Simulation summary

formula & symmetry & case & method & remark & result & experimental value \\
\hline
thortveitite-type lutetium pyrosilicate & - & +3.38% shear, axes [001] and [010] & HSE06 & - & calculated E_gap 6.49 eV & unstrained Lu2Si2O7 (C2/m): optical gap = 7.15 eV (10 K, exciton peak in synchrotron VUV luminescence excitation) \\
monoclinic CaNiPt3S5O3 & Cm & - & PET-OMat-S (machine-learned potential) & not the ground state & V/N 19.4 Å³/atom & - \\
monoclinic CrAuSe4 & P2/m & parallel spin configuration & PBEsol & - & total magnetic moment per atom 0.48 μB/atom & - \\
tetragonal PbCdTe2 & P4/mmm & - & PBEsol & - & formation enthalpy -0.06 eV/atom & - \\
Ti3NbRu3Co & P4mm & - & PBEsol & - & mass per unit volume 8.815 g/cm^3; mean nearest-neighbor separation 2.617 angstrom; lattice parameter along the a axis 3.037 angstrom; c-axis length 12.22 angstrom; mean bond length between the Nb site and its 14 nearest neighbours 2.840 angstrom & - \\
monoclinic Ge6Se5 & C2/m & - & r2SCAN & - & formation enthalpy 0.06 eV/atom & - \\
tetragonal NbAs (niobium arsenide) & I41md & - & BEEF-vdW & - & V/N 17.8 Å³/atom & volume = 17.39 Å³/atom (diffraction) \\
Mg2Co2Si3 & C2/m & - & r2SCAN & - & mean bond length between the Co site and its 10 nearest neighbours 2.500 angstrom & - \\